DFT results

GGA-PBEsol run on Ba3ZrSn2O9 [P-3m1], neutral Sn vacancy, 45-atom cell, from the pure elements finished: formation energy = 11.4 eV
DFT-LDA run on Hf2ZrTiO8 [I-4] finished: volume = 10 Å³ per atom
SCAN run on SrCu2As2 [P-3m1] finished: density of states within about 0.4 eV of the Fermi level = 0.608 states/eV per atom
GGA-PBEsol run on (11-20) LiCrPBr surface [#156], 5.3 Å thin film finished: largest spin moment on one atom = 3.193 μB
rVV10 run on niobium nitride [#225] finished: volume = 11 Å³ per atom; vs expt.: volume 10.47 Å³/atom (diffraction)
PW91 run on Pb4TeSe3 [#221] finished: energy of mixing from PbSe and PbTe in the Fm-3m structure = 24.74 meV/atom
GGA-PBE run on HZO [#65], neutral Zr vacancy, supercell of 24 atoms finished: largest spin moment on one atom = 0.668 μB
revTPSS run on As4SeS5, sheet finished: hole mass (harmonic mean over directions) = 0.526 m_e
PBE+D3(BJ) run on Si5GeN8 [#6], substitutional C impurity at the N site (site 2 of 8), 1/16 substitution finished: net spin moment of the cell = 1 μB, largest spin moment on one atom = 0.548 μB
DFT-LDA run on Zn3SeTe2 [#156], neutral Te-on-Se antisite (site 2 of 2), supercell of 36 atoms finished: calculated widest gap near the Fermi level = 0.633 eV, calculated gap between filled and empty levels = 0.633 eV
GGA-PBEsol run on Al2AsSb [P-4m2], neutral As vacancy, 32-atom cell finished: mean outward shift of the defect site's first shell of neighbours = -0.337 Å, largest shift of a host atom = 0.532 Å
r²SCAN run on (110) rock-salt lanthanum antimonide surface, 6.8 Å thin film (remark: doubtful: it includes the strain energy of another functional's geometry) finished: surface energy = 1.1 J/m²
GGA-PBEsol run on CoNiGeSi [#26] finished: lattice constant a = 3.232 Å, lattice constant b = 5.821 Å, lattice constant c = 5.236 Å, density = 7.363 g/cm³, mean distance to the nearest neighbour = 2.287 Å, shortest distance between two atoms = 2.273 Å
GGA-PBEsol run on TaSiC2 [P3m1], neutral Si-on-Ta antisite (site 1 of 3), 36-atom cell finished: mean outward shift of the defect site's first shell of neighbours = -0.181 Å, largest shift of a host atom = 0.193 Å
GGA-PBEsol run on (11-20) CrHf2CN2 surface [#156], 9.5 Å thin film finished: work function = 3.5 eV
GGA-PBEsol run on SnSi2Ge3 [#156], neutral Sn vacancy, supercell of 24 atoms finished: density of states within about 0.4 eV of the Fermi level = 0.257 states/eV per atom
DFT-LDA run on scandium aluminate [#161], substitutional Cd impurity at the Al site, 1/8 substitution finished: net spin moment of the cell = 1 μB, largest spin moment on one atom = 0.103 μB
GGA-PBE run on MgMn2Te3 [#164], substitutional Cu impurity at the Mn site (next to 1 Mg, 1 Mn and 6 Te), 1/12 substitution (remark: doubtful: the moment doesn't fit the electron count, so bands are partly filled on this k-mesh) finished: net spin moment of the cell = 5.111 μB, largest spin moment on one atom = 4.271 μB
HSE06@PBE run on (100) Na3HF2 surface [#12], 15.1 Å thin film finished: electron affinity = 0.8 eV
GGA-PBE run on C54 titanium digermanide [#70] (remark: doubtful: it includes the strain energy of another functional's geometry) finished: formation energy = -0.4 eV per atom
revPBE+D3(BJ) run on In3AlGa2Se6, sheet (remark: doubtful) finished: electron affinity = 4.0 eV
SevenNet-0 (machine-learned potential) run on BaCaLi2Zn2 [#38] finished: bulk modulus = 20 GPa
HSEsol run on (11-20) BaYbPBr surface [#160], 4.4 Å thin film (remark: 4f levels left out) finished: calculated band gap = 1.9 eV
optB88-vdW run on Mo4SSe4Te3 [#156], neutral Se-on-Te antisite (site 1 of 3), supercell size: 48 atoms, reference: pure elements (remark: doubtful: it includes the strain energy of another functional's geometry) finished: formation energy = -0.8 eV
GGA-PBEsol run on RuNiAgAl2 [#107], substitutional Pt impurity at the Ag site, 1/5 substitution finished: density of states within about 0.4 eV of the Fermi level = 0.477 states/eV per atom
PBEsol+U run on manganese metagermanate ilmenite finished: largest spin moment on one atom = 4.607 μB; vs expt.: ordered moment 4.6 μB (for Mn, at 4.2 K, by neutron diffraction, on a powder)
DFT-LDA run on GeTiO3 [#148], sheet, 1-layer-thick film finished: electron affinity = 4.0 eV
rigid-ion Morse (force field) run on Ba4ZrTiSn2O12 [#139] finished: bulk modulus = 161 GPa
GGA-PBEsol run on Ni3Cu3Al2 [#115], substitutional Pd impurity at the Ni site (site 2 of 3), 1/12 substitution finished: lattice constant a = 3.665 Å, lattice constant c = 6.866 Å, mean distance from the doped site to its 12 nearest neighbours = 2.568 Å, change in volume per atom = 1.373 %
GGA-PBE run on In5AlN6 [P3m1], neutral N vacancy (site 4 of 6), 36-atom cell finished: largest shift of a host atom = 0.192 Å
GGA-PBEsol run on (010) ZrTi3N4 surface [#12], 7.6 Å thin film finished: work function = 2.9 eV
HSE run on In4Sb3As [#215] (remark: doubtful: it includes the strain energy of another functional's geometry) finished: energy of mixing from InSb and InAs in the F-43m structure = 18.35 meV/atom